As2Te3 (C2/m): calculated and measured properties

### Band gap
| source | value | notes |
|---|---|---|
| HSE06+D3 | 0.55 eV | calculated |
| HSE06 | 0.55 eV | calculated |
| r2SCAN+D3(BJ) | 0.23 eV | calculated |
| PBE+D3 | 0.15 eV | calculated |
| r2SCAN+D3(BJ)-ATM | 0.19 eV | calculated |
| optB88-vdW | 0.18 eV | calculated |
| PBE0@PBE | 0.96 eV | calculated |
| PBEsol+D3 | 0.00 eV | calculated |
| LDA | 0.15 eV | calculated |
| PBE+D3(BJ) | 0.17 eV | calculated |
| r2SCAN+D4 | 0.54 eV | calculated |
| HSE06@PBE | 0.49 eV | calculated |
| LDA+SOC | 0.00 eV | calculated |
| r2SCAN+rVV10 | 0.53 eV | calculated |
| expt. | 1.0 eV | 298 K |
| expt. | 0.46 eV | alpha, monoclinic |
| expt. | 0.43 eV | - |

### Density
| source | value | notes |
|---|---|---|
| PBE+D3(BJ) | 6.444 g/cm³ | calculated |
| HSE06+D3 | 6.66 g/cm³ | calculated |
| expt. | 6.25 g/cm³ | monoclinic |
| expt. | 6 g/cm³ | monoclinic, single crystal, 293 K |

### Formation energy
| source | value | notes |
|---|---|---|
| HSE06+D3 | -0.007 eV/atom | calculated |
| PBE+D3(BJ) | -0.013 eV/atom | calculated |
| PET-OMat-S+D3(BJ) (machine-learned potential) | -0.022 eV/atom | calculated |
| expt. | -37.7 kJ/mol, or -0.0781 eV/atom | formation enthalpy, monoclinic, 298.15 K |
| expt. | -37.656 kJ/mol, or -0.078056 eV/atom | formation enthalpy, 298.15 K |